Simulation summary

According to PBE, orthorhombic Nb2WMo (Pmm2) has a density of electronic states g(E) within roughly 0.2 eV on either side of the Fermi level of 0.624 states/eV per atom.
According to PBEsol, rhombohedral Ga5As2Sb3 (R3m) ((0001) biaxial strain, ε = +1%) has a strain component in the direction normal to (0001) of -0.515 %.
At the PBE+U level, monoclinic Sr2GdAs2P4 (P21/c) shows an E_f of -0.74 eV/atom.
According to LDA (VWN), gamma′-Ni4N ((110) biaxial strain, ε = +1%) has a net magnetic moment μ of 0.24 μB per atom.
According to PBEsol, monoclinic HfTi2N3 (C2/m) ((001) biaxial strain, ε = +1.5%) has a unit-cell edge length a of 13.50 angstrom, a cell length b of 3.104 angstrom, a unit-cell edge length c of 6.044 angstrom, a volumetric mass density of 8.527 g/cm^3, a mean nearest-neighbor separation of 2.125 angstrom and a shortest center-to-vertex distance in the Ti coordination polyhedron of 2.069 angstrom.
At the BLYP level, hexagonal AlC (P63/mmc) shows a cell volume per atom of 12.1 Å3/atom.
According to r²SCAN, rhombohedral Zr4MoC5 (R-3m) has a cell volume per atom of 12.5 Å3/atom.
At the PBEsol level, calcite-type CdCO3 shows a hole effective mass mh* harmonically averaged over directions of 1.727 m_e.
At the MACE-MPA-0 (machine-learned potential) level, orthorhombic Cd3MnSe4 (Pmm2) shows a cell volume per atom of 29.2 Å3/atom.
According to PBEsol, pyrite CoS2 (at 1.5 GPa) has a calculated E_gap of 0.00 eV. Measurements on CoS2 (Pa-3) at ambient pressure find a band gap of 0 eV (a metal, no gap).
According to GW (G0W0 from PBE), Si has a calculated E_gap of 1.08 eV. As measured, it has a band gap of 1.17 eV (diamond).
According to PBE, Ga2PAs (P-4m2) (+1% biaxial strain in the (100) plane, other dimensions held) has a conduction-band effective mass of 0.04 m_e.
At the Stillinger-Weber (force field) level, rhombohedral Cd2STe (R3m) shows a cell volume per atom of 29.1 Å3/atom.
At the LDA level, SnReSe4 (P2/m) (remark: doubtful) shows a cell volume per atom of 22.1 Å3/atom.
At the PBE level, rhombohedral MnZnHf2O6 (R3) shows a calculated E_gap of 2.11 eV.
At the GW (G0W0 from PBE) level, stishovite (SiO2) (P42/mnm) (+4.5% uniaxial strain along [110], other dimensions held) shows a calculated E_gap of 7.21 eV. Experimentally, unstrained SiO2 (P42/mnm) has an optical gap of 8.75 eV (single crystal, 290 K, optical absorption threshold).
At the PBE level, monoclinic Ag3Cu3AlSn (Pm) ((001) biaxial strain, ε∥ = +3.6%, ε⊥ = 0) shows a density of electronic states g(E) within roughly 0.2 eV on either side of the Fermi level of 0.295 states/eV per atom.
According to PBEsol, Cd4SSe2Te (Pm) has an incompressibility of 50 GPa.
At the PBEsol level, hexagonal K6ZnS4 (P63mc) shows a cell volume per atom of 28.1 Å3/atom.
At the MACE-MPA-0 (machine-learned potential) level, Ca2LaNbO6 (P4/mmm) shows a lowest zone-centre optic mode frequency (negative when imaginary) of -272.4 cm-1.
According to PBE, cubic Sr2HfGeO6 (Fm-3m) has an arithmetic mean of the Voigt and Reuss shear moduli of 102.3 GPa, a polycrystalline Young's modulus (Hill) of 255.6 GPa, an elastic stiffness coefficient c11 of 312.6 GPa, an elastic stiffness coefficient c12 of 98.64 GPa and an elastic stiffness coefficient c44 of 99.32 GPa.
At the TPSS level, cubic CsMgF3 (Pm-3m) shows a cell volume per atom of 14.9 Å3/atom.
At the GFN1-xTB (tight binding) level, rhombohedral GeC (R-3m) (at 6 GPa) (remark: doubtful: it relaxed to a cell whose proportions differ from the given one's by over 8%) shows a hole effective mass mh* harmonically averaged over directions of 0.900 m_e.
According to PET-OMAD-S (machine-learned potential), NaLaTi2O6 (P4/mmm) (at 12 GPa) has an elastic stiffness coefficient c44 of 91.42 GPa.
According to PBE+D3(BJ), Janus SnSSe ((0001) biaxial strain, ε = +1.6%) has an E_strain of 4.656 meV atom⁻¹ and a ⟨σ∥⟩ (tension positive) of 1.896 GPa.
According to MACE-MPA-0 (machine-learned potential), trigonal LaYSc2O6 (P-3m1) ((0001) biaxial strain, ε = -1.5%) has a cell volume per atom of 14.3 Å3/atom.
According to PET-OMAD-S (machine-learned potential), trigonal ZrTiVN3 (P3m1) (uniaxial strain ε = +0.8% along [1-100]) has an E_strain of 0.508 meV atom⁻¹ and an axial stress under uniaxial loading (tensile positive) of 2.129 GPa.
At the PBE level, tetragonal Ca2TiPbO6 (P4/mmm) shows a conduction-band effective mass of 0.18 m_e.
At the PBE level, double perovskite Cs2NaBiI6 ((111) biaxial strain, ε = -0.75%) shows a calculated E_gap of 2.11 eV.
According to LDA, orthorhombic SnZnO2 (Pmma) has a cell volume per atom of 16.9 Å3/atom.
At the RPBE level, rhombohedral Ni4TiSi3 (R3) shows a density of electronic states g(E) within roughly 0.2 eV on either side of the Fermi level of 0.689 states/eV per atom.
At the PBE+D3(BJ) level, W2S3Se (Pmm2) shows a lowest zone-centre optic mode frequency (negative when imaginary) of 28.14 cm-1.